orthorhombic YSbO4 in Cmmm, no. 65
functional: HSE06
average electron effective mass: 0.33 m0

rhombohedral MgZnSc4O8 in R3m, no. 160, on the lattice of MgZnGa4O8
functional: SCAN+rVV10
calculated direct gap E_g,dir: 4.343 eV

orthorhombic BaSrCdAs2 in Cmc21, no. 36, -3% biaxial strain in the (001) plane
functional: HSE06
wavenumber of the lowest-lying optical phonon at the Brillouin zone centre (negative if imaginary): 62.61 cm^-1

orthorhombic TaVIr2O8 in Immm, no. 71, +1% biaxial strain in the (001) plane, other dimensions held
functional: HISS
DOS near E_F (about ±0.4 eV): 0.101 states/eV per atom
maximum site-projected spin moment: 1.030 μ_B
strain energy: 5.408 meV/atom
mean in-plane stress (negative in compression): 7.961 GPa

tetragonal SrPdGa3 in I4mm, no. 107
functional: PET-OMat-S (machine-learned potential)
average volume per atom: 21.2 A^3/atom

tetragonal InGa2Al3P6 in P-4m2, no. 115
functional: LAK
average electron effective mass: 0.54 m0

rhombohedral magnesium telluride (MgTe) in R3m, no. 160, -0.5% biaxial strain in the (0001) plane
functional: mBEEF
calculated direct gap E_g,dir: 3.444 eV
lab value: unstrained MgTe (F-43m): band gap 3.67 eV (2 K)

TaSnSSe3 in P3m1
functional: BEEF-vdW
average volume per atom: 26.0 A^3/atom

tetragonal Li2MgCdSb2 in P-4m2, no. 115
functional: BLYP
remark: doubtful: it includes the strain energy of another functional's geometry
formation energy from the elements: -0.54 eV per atom

monoclinic CsRb2NbSe3Te in Cm, no. 8, +2% uniaxial strain along [010]
functional: AM05
strain energy: 0.526 meV/atom
uniaxial normal stress (compression negative): 0.220 GPa

orthorhombic IrGe2 in Pnnm, no. 58
functional: PBEsol
remark: without LO-TO splitting
maximum zone-center phonon frequency (no LO-TO splitting): 270 cm^-1

orthorhombic Ti3Au2NiInAl2 in Amm2, no. 38
functional: PBEsol
average volume per atom: 16.0 A^3/atom

monoclinic Sr2PdPtH8 in C2/m, no. 12
functional: LDA+SOC
calculated band gap: 1.14 eV

trigonal Zr4TiHfN6 in P3m1, no. 156
functional: PBEsol
remark: without LO-TO splitting
maximum zone-center phonon frequency (no LO-TO splitting): 544 cm^-1

trigonal Pd9Cd2In in P-3m1, no. 164
functional: r2SCAN
theoretical density: 11.29 g/cm^3
average nearest-neighbor distance: 2.813 Å
cell parameter a: 5.648 Å
lattice constant c: 6.907 Å
mean bond length at the In site for 12-fold coordination: 2.817 Å
mean bond length at the Cd site for 12-fold coordination: 2.825 Å

tetragonal TaNb2Si2 in P4/mbm, no. 127
functional: PET-OMat-S (machine-learned potential)
elastic tensor component C44: 124.2 GPa
highest Gamma-point phonon wavenumber of the calculated cell: 441.7 cm^-1
Poisson's ratio (Voigt–Reuss–Hill average): 0.266
isotropic aggregate V_P: 6.240 km s⁻¹
isotropic aggregate V_S: 3.525 km s⁻¹
Θ_D (elastic): 463.1 K

tetragonal MgHgTe2 in I-42d, no. 122, at 1 GPa
functional: PBEsol
remark: without LO-TO splitting
maximum zone-center phonon frequency (no LO-TO splitting): 263 cm^-1

orthorhombic CsZnAgSe2 in Cmme, no. 67
functional: PBEsol
average electron effective mass: 0.25 m0

tetragonal Na2CdOTe in P4/mmm, no. 123
functional: PBEsol
wavenumber of the lowest-lying optical phonon at the Brillouin zone centre (negative if imaginary): 14.18 cm^-1
R at 589 nm: 26.77 %
index of refraction at 589 nm: 2.964
extinction coefficient at 589 nm: 0.689
index of refraction at 193 nm: 1.537
extinction coefficient at 193 nm: 1.469

monoclinic SnGe3S8 in C2, no. 5
functional: PBEsol
formation energy from the elements: -0.34 eV per atom

polar orthorhombic hafnia in Pca21, no. 29, -4.5% uniaxial strain along [001], other dimensions held
functional: evGW0@r2SCAN
calculated direct gap E_g,dir: 6.487 eV
lab value: unstrained HfO2 (monoclinic, P21/c): smallest direct gap 5.61 eV (powder, 300 K, diffuse reflectance)

rhombohedral ScVO3 in R3c, no. 161
functional: BLYP
net magnetization: 0.40 μB/atom

tetragonal YNi2SiP in I4mm, no. 107
functional: PBEsol
DOS near E_F (about ±0.2 eV): 0.426 states/eV per atom
G_Hill: 89.97 GPa
Hill-averaged Young's modulus: 227.0 GPa
elastic tensor component C11: 273.4 GPa
elastic tensor component C12: 75.80 GPa
elastic tensor component C13: 115.6 GPa

FeNi4 in Immm, +3% biaxial strain in the (100) plane, other dimensions held
functional: r2SCAN
wavenumber of the lowest-lying optical phonon at the Brillouin zone centre (negative if imaginary): 113.9 cm^-1

RbK2OCl in P4/mbm
functional: PBEsol
hole effective mass (harmonic mean over directions): 1.067 m0
G_Hill: 11.83 GPa
Hill-averaged Young's modulus: 29.76 GPa
elastic tensor component C11: 31.66 GPa
elastic tensor component C12: 14.41 GPa

rhombohedral CaMnF6 in R-3, no. 148, -3% uniaxial strain along [0001]
functional: r2SCAN
wavenumber of the lowest-lying optical phonon at the Brillouin zone centre (negative if imaginary): 102.8 cm^-1

rhombohedral AuCuF6 in R-3, no. 148, +1.5% shear strain between [0001] and [11-20]
functional: r2SCAN
remark: without LO-TO splitting
maximum zone-center phonon frequency (no LO-TO splitting): 561 cm^-1

zinc-blende InP in F-43m
functional: PET-OMAD-S (machine-learned potential)
average volume per atom: 25.4 A^3/atom
lab value: volume 25.03 Å³/atom (diffraction)

cubic tungsten (W) in Pm-3n, no. 223, +1.5% biaxial strain in the (001) plane, other dimensions held
functional: PET-OMat-S (machine-learned potential)
wavenumber of the lowest-lying optical phonon at the Brillouin zone centre (negative if imaginary): 93.85 cm^-1

cubic YSeCl in F-43m, no. 216, on the lattice of LaSeCl
functional: DD-r2SCANH
calculated band gap: 3.96 eV

SnPbSi2O8 in P2/m
functional: r2SCAN+rVV10
average volume per atom: 10.2 A^3/atom

InGa2N3 in Imm2, +2% biaxial strain in the (100) plane
functional: PBEsol
calculated direct gap E_g,dir: 0.420 eV